First-principles data

otavite (CdCO<sub>3</sub>) | vdW-DF2 | formation energy -1.46 eV/atom; vs experiment: formation enthalpy = -750.6 kJ/mol (otavite, 298 K)
AlB2-type VB<sub>2</sub> | LDA | net magnetic moment 0.00 μB/atom
monoclinic H<sub>3</sub>PO<sub>4</sub> (P2<sub>1</sub>/c) | B3LYP | calculated least direct gap 7.96 eV
LiYF4 (I41/a), on the r2SCAN structure | LC-ωPBE | calculated least direct gap 16.03 eV; vs experiment: band gap = 10.48 eV
Cu3Au-type HfRh<sub>3</sub> | optB86b-vdW | lattice constant a 3.915 Å; vs experiment: a = 3.912 Å (Cu3Au type)
orthorhombic Cs<sub>2</sub>HgSn<sub>3</sub>Se<sub>8</sub> (P2<sub>1</sub>2<sub>1</sub>2<sub>1</sub>) | PBE | formation energy -0.62 eV/atom
Cr2O3 (R-3c) | HSEsol | volume 9.4 Å³/atom; vs experiment: volume = 9.65 Å³/atom (diffraction)
EuB6 (Pm-3m) | vdW-DF2 | lattice constant a 4.189 Å; vs experiment: a = 4.185 Å (cubic)
2H-MoSe<sub>2</sub> | rVV10, Reuss's bound, as under hydrostatic pressure | bulk modulus 41 GPa; vs experiment: bulk modulus = 45.7 GPa (2H, high-pressure X-ray diffraction)
Heusler Ru<sub>2</sub>MnGa (Fm-3m) | OFR2 | spin moment of Mn 2.49 μB
orthorhombic Ag<sub>2</sub>CrO<sub>4</sub> | MS2 | volume 13.7 Å³/atom; vs experiment: volume = 13.99 Å³/atom (diffraction)
B2 ScPd | MACE-MPA-0 (a learned potential that was trained on PBE), at its own relaxed structure and not DFT's | formation energy -0.90 eV/atom; vs experiment: formation enthalpy = -179 kJ/mol
CuAs2O4 (P42/mbc) | SCAN, Reuss's bound, as under hydrostatic pressure | bulk modulus 34 GPa
Tl2Cu2SnS4 (Ibam) | AM05 | calculated band gap 0.00 eV; vs experiment: band gap = 1.4 eV (powder)
chalcostibite CuSbS<sub>2</sub> | HSE06+D3 | volume 19.7 Å³/atom; vs experiment: volume = 20.70 Å³/atom (diffraction)
monoclinic Eu<sub>2</sub>O<sub>2</sub>(SO<sub>4</sub>) (C2/c) | BLYP | longitudinal speed of sound 4.80 km/s | transverse speed of sound 2.39 km/s | Debye temperature 336 K; vs experiment: Debye temperature = 360 K (powder, calorimetric, common value for Y, La, Eu compounds, ±50 K)